{"formula": "TiBa2O4", "sg": "P31, no. 144", "xc": "a learned potential, on a structure that the potential relaxed and DFT didn't", "volume by a learned potential, on a structure that it relaxed and DFT didn't [Å³ per atom]": 18.98, "formation energy by a learned potential, on a structure that it relaxed and DFT didn't [eV per atom]": -3.139, "energy above rivals by a learned potential, on a structure that it relaxed and DFT didn't [meV per atom]": 184, "observed": "TiBa2O4 (P21/c): volume 17.61 Å³/atom (diffraction), formation enthalpy -2243 kJ/mol, or -3.321 eV per atom"}
{"formula": "Hg3TiHf2B4", "sg": "P-3m1, no. 164", "xc": "a learned potential, on a structure that the potential relaxed and DFT didn't", "volume by a learned potential, on a structure that it relaxed and DFT didn't [Å³ per atom]": 13.76, "formation energy by a learned potential, on a structure that it relaxed and DFT didn't [eV per atom]": -0.668, "energy above rivals by a learned potential, on a structure that it relaxed and DFT didn't [meV per atom]": 25}
{"formula": "Ni3Ta3B2", "sg": "P-62m, no. 189", "xc": "a learned potential, on a structure that the potential relaxed and DFT didn't", "volume by a learned potential, on a structure that it relaxed and DFT didn't [Å³ per atom]": 11.96, "formation energy by a learned potential, on a structure that it relaxed and DFT didn't [eV per atom]": -0.434, "energy above rivals by a learned potential, on a structure that it relaxed and DFT didn't [meV per atom]": 168}